DFT results

| crystal | symmetry | system | expt. | functional | remark | result |
|---|---|---|---|---|---|---|
| 2H-WSSe | - | - | - | PBE+D3(BJ) | - | C33 69.70 GPa; C44 23.09 GPa |
| TiSnF$_8$ | - | sheet | - | HSEsol | - | valence band maximum below the vacuum level 12.49 eV |
| L12 Pt$_3$Sn | - | pressurized to 2.5 GPa | - | MACE-MPA-0 (machine-learned potential) | - | lowest zone-centre optic mode frequency (negative when imaginary) 85.35 1/cm |
| Ge$_2$SbGaTe$_5$ | P3m1 | +0.8% (0001) biaxial strain | - | rev-vdW-DF2 | - | lattice constant a 4.228 Å; lattice parameter c 16.61 Å; D$_{calc}$ 6.293 g/cm^3; nearest-neighbor distance averaged over all atoms 2.936 Å; shortest Ge–X distance (X in the first shell) 2.943 Å; maximum first-shell Ge–neighbour separation r$_{max}$ 3.008 Å |
| AgInAsCl | P3m1 | - | - | DFT-r2SCAN | without LO-TO splitting | highest optical phonon frequency at Γ 236 1/cm |
| GaScBN3 | P3m1 | on the lattice of GaAlBN3 | - | DFT-HSE06 | - | theoretical smallest direct gap 3.748 eV |
| Pt | Fm-3m | - | volume = 15.08 Å³/atom (diffraction) | RPBE | - | cell volume per atom 15.9 Å^3/atom |
| NiAs-type NbS | P63/mmc | +3% biaxial strain in the (0001) plane | - | CHGNet 0.3.0 (machine-learned potential) | - | lowest zone-centre optic mode frequency (negative when imaginary) -108.8 1/cm |